## In5P3As2 (Cm), -1% [001] uniaxial strain
GFN1-xTB (tight binding) results
strain energy: 0.585 meV/atom
applied uniaxial stress (σ > 0 for tension): -0.695 GPa

## Ti3CN2 (Immm)
DFT-PBEsol results
remark: without LO-TO splitting
highest Γ-point phonon frequency: 660 cm^-1

## RuCoH3 (Cmcm)
revPBE results
mean density of states in a window of roughly ±0.2 eV centred on EF: 0.704 states/eV per atom
spin polarisation near the Fermi level: -63.06 %
largest atomic spin magnetic moment: 1.482 μ_B

## Nb2W3 (Fmmm), -1.5% biaxial strain in the (001) plane
AM05 results
cell volume per atom: 16.1 Å³/atom

## Y2AuCuSb4 (P-4m2)
optB88-vdW results
theoretical Eg: 0.00 eV

## Sr2MnP2O8 (C2/m)
PBE+U results
largest atomic spin magnetic moment: 4.620 μ_B

## t-zirconium oxide
DFT-PBE results
cell length a: 3.623 Å
lattice parameter c: 5.280 Å
mass density: 5.905 g cm⁻³
average nearest-neighbor distance: 2.080 Å
measured: a = 3.599, c = 5.159 Å (powder X-ray diffraction), density = 6.09 g/cm³ (tetragonal, ceramic, Y2O3-stabilised)

## HgSnS2 (P-6m2)
rev-vdW-DF2 results
cell volume per atom: 30.5 Å³/atom